First-principles data

LDA gives InAl3N2As2 (space group P3m1) a formation energy from the elements of -0.49 eV per atom.

r²SCAN gives HfRuVN₃ (space group Imm2) (on the lattice of HfTiVN3) a near-Fermi-level density of states (DOS, window half-width ≈ 0.2 eV) of 0.560 states/eV per atom, an electron spin polarization in an energy window around EF of 92.19 % and a largest single-site spin moment (m_max) of 1.804 μB.

GGA-PBEsol predicts that RbAuC₂ (space group P4/mmm) (-4.5% uniaxial strain along [001], other dimensions held) has a ΔE vs. the undeformed cell of 77.50 meV per atom and a stress along the uniaxial loading direction (positive for tension) of -23.29 GPa.

r2SCAN+D3(BJ)+SOC gives WTaRu6 (space group P-6m2) a near-Fermi-level density of states (DOS, window half-width ≈ 0.2 eV) of 1.233 states/eV per atom.

PET-MAD-S 1.6 (machine-learned potential) gives Li3MgSc4Pt4 (space group P-1) an atomic volume of 17.4 A^3/atom.

r²SCAN predicts that ordered Ta₀.₅Nb₀.₅W (space group Fm-3m) has an electron-phonon coupling strength λ of 0.450 and an electronic mean free path at T = 300 K of 11.92 nm.

RPA@r2SCAN gives Cr₂Tl (space group I4/mmm) a formation energy from the elements of 0.51 eV per atom.

SevenNet-0 (machine-learned potential) gives Y₄Hf₃ZrSb₄ (space group C2/m) a polycrystalline shear modulus in the Voigt-Reuss-Hill approximation of 25.20 GPa, a modulus of elasticity (Hill average) of 68.64 GPa, an ω_max(Γ) of the simulation cell of 157.6 cm^-1, a mixing energy relative to YZrSb and YHfSb in the I4/mmm structure of -0.631 meV per atom, a Voigt-Reuss-Hill Poisson ratio ν_VRH of 0.362 and a longitudinal sound speed in the polycrystalline material of 3.801 km s⁻¹.

MACE-MPA-0 (machine-learned potential) predicts that AuGaS₂ (space group P4₂/m) (remark: without LO-TO splitting) has a highest phonon wavenumber at q = 0 (without LO–TO splitting) of 328 cm^-1.

MS-B86bl gives Cd₂Zn₄SeS₅ (space group P1) a harmonic mean of the directional hole effective masses of 0.358 m_0.

GGA-PBEsol predicts that In₄GaAl₃P₈ (space group P-4m2) has an atomic volume of 22.7 A^3/atom.

PET-OMat-S (machine-learned potential) gives Zr₅NbAu₂ (space group P-4m2) a formation energy from the elements of -0.31 eV per atom.

PET-OMat-S+D3(BJ) (machine-learned potential) predicts that AuHg₂AlS₄ (space group I-42m) (on the lattice of AgHg2AlS4) (remark: without LO-TO splitting) has a highest phonon wavenumber at q = 0 (without LO–TO splitting) of 417 cm^-1.

MACE-MPA-0 (machine-learned potential) gives Ti2N (space group P-3m1) (+2.4% shear strain between [11-20] and [1-100]) (remark: without LO-TO splitting) a highest phonon wavenumber at q = 0 (without LO–TO splitting) of 504 cm^-1.

GGA-PBEsol gives Sc₂CdO₄ (space group R3m) an elastic Debye temperature θD of 381.1 K.

rev-vdW-DF2 predicts that Ba₂Sr₂InGa₃Al₄ (space group I4mm) (+4.5% shear strain between [110] and [001]) has a near-Fermi-level density of states (DOS, window half-width ≈ 0.4 eV) of 0.366 states/eV per atom.

r²SCAN gives Mg2ScTaO6 (space group R3) (-0.75% biaxial strain in the (0001) plane) an εzz (z normal to the (0001) plane) of 0.546 %.

r²SCAN gives Sc₃Ag₂Zn (space group P4/mmm) an elastic modulus C33 of 115.6 GPa, an elastic modulus C44 of 55.73 GPa, a Voigt-Reuss-Hill Poisson ratio ν_VRH of 0.300, a longitudinal sound speed in the polycrystalline material of 4.846 km s⁻¹, a transverse wave speed cT in a polycrystalline solid of 2.589 km s⁻¹ and an elastic Debye temperature θD of 320.3 K.

PET-MAD-S 1.6+D3(BJ) (machine-learned potential) gives PbHg₂ZnTe₂S₂ (space group Pmm2) an atomic volume of 30.5 A^3/atom.

PBEsol+D3(BJ) predicts that YSF (space group P6₃mc) has an atomic volume of 18.3 A^3/atom. When YSF (P63/mmc) is measured, the volume is 19.88 Å³/atom (diffraction).

TPSS gives ZrMo2SiC4 (space group P3m1) a near-Fermi-level density of states (DOS, window half-width ≈ 0.2 eV) of 0.337 states/eV per atom.

r2SCAN+rVV10 gives ZrMoSi₆ (space group P4/mmm) a formation energy from the elements of 0.09 eV per atom.

SevenNet-0 (machine-learned potential) predicts that LuSbSe (space group I4/mmm) has a polycrystalline shear modulus in the Voigt-Reuss-Hill approximation of 19.69 GPa, a modulus of elasticity (Hill average) of 53.08 GPa, an elastic modulus C11 of 107.9 GPa, an elastic modulus C12 of 61.67 GPa, an elastic modulus C13 of 26.27 GPa and an elastic modulus C33 of 91.04 GPa.

vdW-DF gives Cu₂SiS₃ (space group Cmc2₁) (-3% biaxial strain in the (001) plane) a lowest zone-center optical phonon frequency (negative if imaginary) of 54.00 cm^-1.

r²SCAN gives Rb₂HgBr₃Cl (space group Cm) a calculated minimum direct band gap of 2.802 eV.

r²SCAN predicts that NiCo2Ge2 (space group P3m1) has a near-Fermi-level density of states (DOS, window half-width ≈ 0.2 eV) of 0.814 states/eV per atom, a ħω_p (directional average) of 4.052 eV, an intraband plasma energy for polarisation parallel to the basal plane of 4.471 eV, a ħω_p,c of 3.046 eV, an orientation-averaged ρλ product of 10.66 10⁻¹⁶ Ω m² and a product of resistivity and electron mean free path in the ab plane of 8.777 10⁻¹⁶ Ω m².

GGA-PBEsol predicts that HfPdZn₂ (space group F-43m) has a near-Fermi-level density of states (DOS, window half-width ≈ 0.2 eV) of 0.399 states/eV per atom, a mean magnitude of the group velocity on the Fermi surface of 4.821 10⁵ m/s, a polycrystalline shear modulus in the Voigt-Reuss-Hill approximation of 27.51 GPa, a modulus of elasticity (Hill average) of 77.60 GPa, an elastic modulus C11 of 154.2 GPa and an elastic modulus C12 of 139.9 GPa.

HSE06+BSE predicts that AgBO₂ (space group I-42d) has a RI at 589 nm (incl. excitons) of 2.122.

HSE predicts that In4Se5S (space group Pm) (on the lattice of Sc4Se5S) has a calculated bandgap energy of 1.31 eV.

GGA-PBEsol gives FePdNi₄ (space group F-43m) an atomic volume of 11.5 A^3/atom.

MS-PBEl gives VTa₄MoC₆ (space group P-3m1) a formation energy from the elements of -0.40 eV per atom.

HSE gives K2NiF4-type Ba₂SnO₄ (+1% uniaxial strain along [001]) an atomic volume of 16.4 A^3/atom. In the lab, unstrained Ba2SnO4 (I4/mmm) shows a volume of 16.17 Å³/atom (diffraction).